- PdPtNi6 (P4/mmm): PET-OMat-S (machine-learned potential) volume per atom 12 Å³ per atom
- orthorhombic Pb2HfSnO6 (Pmm2, orthorhombic): RPBE (remark: doubtful: it includes the strain energy of another functional's geometry) ΔH_f -1.8 eV/atom
- trigonal Mo3ReS7Se (P3m1, trigonal), biaxially strained by +2% in the (0001) plane, cell otherwise fixed: PBE+D3(BJ) maximum atom-resolved spin moment 0.433 Bohr magnetons, energy relative to the unstrained structure 7.914 meV per atom, ⟨σ_∥⟩ (tension positive) 3.932 GPa
- W5S6Se4 (Cm), -0.8% biaxial strain in the (001) plane: r2SCAN+D3(BJ) lattice parameter a 15.69 Å, b-axis lattice constant 3.198 Å, c-axis lattice parameter 11.27 Å, density 8.390 g/cc, mean nearest-neighbour (NN) spacing 2.434 Å, min. W–1NN distance 2.396 Å
- PtCoCuAl (P4mm): DFT (PBE) (remark: without LO-TO splitting) maximum zone-center phonon frequency (no LO-TO splitting) 306 1/cm
- trigonal GeSi14C (P3m1, trigonal): DFT (PBEsol) ΔH_f 0.1 eV/atom
- tetragonal NaAlSi (P4/nmm, tetragonal), [001] axis strained uniaxially by +1.5%: vdW-DF-cx DOS near E_F (about ±0.2 eV) 0.137 states/eV per atom, energy relative to the unstrained structure 0.871 meV per atom, longitudinal stress in uniaxial tension (+) or compression (−) 0.866 GPa
- tetragonal WMoO6 (P4mm, tetragonal): DFT (LDA) volume per atom 14 Å³ per atom
- Sn4S5Se3 (Cm), -1.5% biaxial strain in the (001) plane, other dimensions held: DFT (PBEsol) mean nearest-neighbour (NN) spacing 2.598 Å, min. Sn–1NN distance 2.565 Å, longest Sn bond length in the first coordination shell 2.693 Å
- zinc-blende GaAs (F-43m): HSE06@PBE theoretical min. direct gap 0.853 eV; vs experiment: band gap 1.42 eV (300 K, bulk)
- Ag9InSnBi (Amm2), +1.5% uniaxial strain along [100]: DFT (PBEsol) lattice parameter a 4.243 Å, b-axis lattice constant 5.933 Å, c-axis lattice parameter 17.72 Å, density 10.52 g/cc, mean nearest-neighbour (NN) spacing 2.892 Å, min. Ag–1NN distance 2.867 Å
- orthorhombic GeSiO4 (Cmmm, orthorhombic), under uniaxial strain of +1.6% in the [100] direction, other dimensions fixed: DFT (PBE) m_h* (harmonic average over directions) 1.302 mₑ
- rhombohedral PbCdSe2 (R-3m, rhombohedral), biaxially strained by +3% in the (0001) plane, cell otherwise fixed: DFT (PBEsol) (remark: doubtful: the gap is so narrow that the bands may be inverted) m_h* (harmonic average over directions) 0.281 mₑ
- rhombohedral Pb2SSe (R-3m, rhombohedral): GW (G0W0 from PBEsol) theoretical min. direct gap 0.823 eV; vs experiment: PbS0.5Se0.5 (alloy, Fm-3m): band gap 0.33 eV (300 K)
- orthorhombic W2TeO9 (Cmmm, orthorhombic), +1.5% shear deformation between [100] and [001]: DFT (PBE) energy relative to the unstrained structure 0.641 meV per atom, shear stress 0.903 GPa
- Ti3Mo3Al2C4 (P3m1), +2% biaxial strain in the (10-10) plane, other dimensions held: PET-OMat-S (machine-learned potential) energy relative to the unstrained structure 13.41 meV per atom, ⟨σ_∥⟩ (tension positive) 8.056 GPa